First-principles data

1. Ba1 Br1 F1 in P-6m2, #187: HSE06 calculated minimum direct band gap 5.582 eV; vs experiment: Ba1 Br1 F1 (P4/nmm): optical gap = 7.6 eV (excitation spectrum threshold)
2. SrIn2O4 in Pnma: optB86b-vdW calculated minimum direct band gap 2.057 eV; vs experiment: band gap = 3.6 eV (tunnel structure)